Crystal & Symmetry & Case & Theory & Remark & Result & observed \\
\hline
Mo3Ru6Ni & P3m1 & +0.5% uniaxial strain along [1-100] & DFT (PBEsol) & - & lattice parameter c 21.51 Å; D_calc 11.51 g/cc; ⟨dNN⟩ 2.615 Å; shortest Ru–neighbor distance in the first coordination shell 2.535 Å; first-shell Ru bond distance (max.) 2.729 Å; average transverse strain -0.170 % & - \\
tetragonal BTO & - & under biaxial strain of -1% in the (100) plane & r2SCAN meta-GGA & - & lattice parameter c 4.072 Å; D_calc 6.045 g/cc; ⟨dNN⟩ 2.083 Å; shortest O–neighbor distance in the first coordination shell 1.830 Å; first-shell O bond distance (max.) 2.005 Å; lattice strain perpendicular to the (100) planes 0.687 % & unstrained BaTiO3 (P4mm): density 6 g/cm³ (300 K); unstrained BaTiO3 (tetragonal perovskite, P4mm): a = 3.99, c = 4.03 Å (298 K, diffraction) \\
hexagonal ScFeGe & P-62m & under biaxial strain of -0.5% in the (10-10) plane & DFT (PBE) & - & lattice parameter c 3.948 Å; D_calc 6.007 g/cc; ⟨dNN⟩ 2.577 Å; shortest Ge–neighbor distance in the first coordination shell 2.449 Å; first-shell Ge bond distance (max.) 2.770 Å; lattice strain perpendicular to the (10-10) planes 0.639 % & unstrained ScFeGe (P-62m): a = 6.532, c = 3.874 Å (2 K, neutron powder diffraction) \\
trigonal InGa2Al3N6 & P3m1 & under biaxial strain of -1.6% in the (10-10) plane & DFT (PBE) & - & lattice parameter c 15.56 Å; D_calc 4.998 g/cc; ⟨dNN⟩ 1.920 Å; shortest Ga–neighbor distance in the first coordination shell 1.956 Å; first-shell Ga bond distance (max.) 1.969 Å; lattice strain perpendicular to the (10-10) planes 1.058 % & - \\
trirutile cobalt tantalate & - & +0.75% axial strain in the [100] direction & DFT (PBEsol) & - & lattice parameter c 8.990 Å; D_calc 8.424 g/cc; ⟨dNN⟩ 1.990 Å; shortest O–neighbor distance in the first coordination shell 1.972 Å; first-shell O bond distance (max.) 2.078 Å; average transverse strain -0.288 % & unstrained CoTa2O6 (trirutile, P42/mnm): a = 4.73, c = 9.16 Å \\
TiSiO4 & P-6m2 & +0.5% uniaxial strain along [11-20] & DFT (PBE) & - & lattice parameter c 9.130 Å; D_calc 1.851 g/cc; ⟨dNN⟩ 1.674 Å; shortest O–neighbor distance in the first coordination shell 1.619 Å; first-shell O bond distance (max.) 1.815 Å; average transverse strain -0.194 % & - \\
Mn2CoNi & P4/mmm & - & DFT (PBE) & doubtful & lattice parameter c 5.765 Å & - \\
rhombohedral CaSnF6 & R-3 & - & DFT (PBE) & - & lattice parameter c 14.81 Å; D_calc 3.047 g/cc; ⟨dNN⟩ 2.035 Å & - \\
tetragonal potassium disilicate & I41/a & under biaxial strain of -1% in the (110) plane & DFT (PBEsol) & - & lattice parameter c 7.613 Å; D_calc 2.433 g/cc; ⟨dNN⟩ 1.823 Å; shortest K–neighbor distance in the first coordination shell 2.566 Å; first-shell K bond distance (max.) 2.599 Å; lattice strain perpendicular to the (110) planes 1.369 % & unstrained K2Si2O5 (orthorhombic): density 2.46 g/cm³ \\
rhombohedral La2FeScO6 & R-3 & +3% axial strain in the [0001] direction & DFT (PBE) & doubtful: the run may have ended in a false, metastable or unconverged electronic or spin state & lattice parameter c 13.81 Å & - \\
hexagonal SrTiGa4 & P6/mmm & - & DFT (PBEsol) & - & lattice parameter c 8.072 Å; D_calc 5.667 g/cc; ⟨dNN⟩ 2.655 Å & - \\
tetragonal ZnPbO2 & P4mm & -2% axial strain in the [100] direction & rev-vdW-DF2 & - & lattice parameter c 4.074 Å; D_calc 7.732 g/cc; ⟨dNN⟩ 2.112 Å; shortest O–neighbor distance in the first coordination shell 2.006 Å; first-shell O bond distance (max.) 2.062 Å; average transverse strain 0.984 % & - \\